Simulation summary

* NiBr2 [P4_2/mnm]: rev-vdW-DF2 (remark: doubtful) cell volume per atom 21.8 Å^3/atom; vs observed: NiBr2 (R-3m): volume 24.21 Å³/atom (diffraction)